| Compound | Symmetry | Method | Result | experimental value |
|---|---|---|---|---|
| ordered Cd$_{0.5}$Zn$_{0.5}$S | R3m, rhombohedral | PBEsol+D3 | shear modulus (Hill average) 23.40 GPa; Young's modulus (Hill average) 63.76 GPa; elastic constant C11 110.5 GPa; elastic constant C12 57.81 GPa; elastic constant C13 57.29 GPa | - |
| AsIn$_{3}$PSb | Cm, monoclinic | MACE-MPA-0 (machine-learned potential) | shear modulus (Hill average) 20.03 GPa; Young's modulus (Hill average) 53.05 GPa; Poisson's ratio (Hill average) 0.325; Vickers hardness (empirical estimate) 3.024 GPa; longitudinal speed of sound in a polycrystal 3.856 km/s; transverse speed of sound in a polycrystal 1.965 km/s | - |
| AsPSiZn | P3m1, trigonal | PET-OMAD-S (machine-learned potential) | shear modulus (Hill average) 39.33 GPa; Young's modulus (Hill average) 99.45 GPa; elastic constant C11 130.4 GPa; elastic constant C12 56.16 GPa; elastic constant C13 26.57 GPa; elastic constant C33 153.3 GPa | - |
| rutile GeO2 | P42/mnm | CHGNet 0.3.0 (machine-learned potential) | shear modulus (Hill average) 99.20 GPa; Young's modulus (Hill average) 252.4 GPa; elastic constant C11 228.5 GPa; elastic constant C12 159.0 GPa; elastic constant C13 120.4 GPa; elastic constant C33 444.4 GPa | shear modulus = 150.8 GPa (rutile structure, 298 K, isotropic average), Young's modulus = 378 GPa (tetragonal, isotropic average), C11 = 337.2 GPa (single crystal, ultrasonics), C12 = 188.2 GPa (single crystal, ultrasonics), C13 = 187.4 GPa (single crystal, ultrasonics), C33 = 599.4 GPa (rutile structure, 298 K) |
| In4AsSb3 | P-43m | PET-OMat-S (machine-learned potential) | shear modulus (Hill average) 18.82 GPa; Young's modulus (Hill average) 48.33 GPa; elastic constant C11 52.97 GPa; elastic constant C12 29.39 GPa; elastic constant C44 25.75 GPa | - |
| cubic germanium(II) sulfide | Fm-3m, cubic | MACE-MPA-0 (machine-learned potential) | shear modulus (Hill average) 32.21 GPa; Young's modulus (Hill average) 83.94 GPa; elastic constant C11 156.3 GPa; elastic constant C12 28.44 GPa; elastic constant C44 19.58 GPa; Poisson's ratio (Hill average) 0.303 | - |
| HfO$_{8}$SiZr$_{2}$ | Pmmm, orthorhombic | MACE-MPA-0 (machine-learned potential) | shear modulus (Hill average) 64.55 GPa; Young's modulus (Hill average) 175.6 GPa; Poisson's ratio (Hill average) 0.360; longitudinal speed of sound in a polycrystal 7.016 km/s; transverse speed of sound in a polycrystal 3.280 km/s; elastic Debye temperature 481.3 K | - |
| CaScSi | P4/nmm, tetragonal | MACE-MPA-0 (machine-learned potential) | shear modulus (Hill average) 29.18 GPa; Young's modulus (Hill average) 72.15 GPa; elastic constant C11 88.16 GPa; elastic constant C12 24.53 GPa; elastic constant C13 33.30 GPa; elastic constant C33 56.96 GPa | - |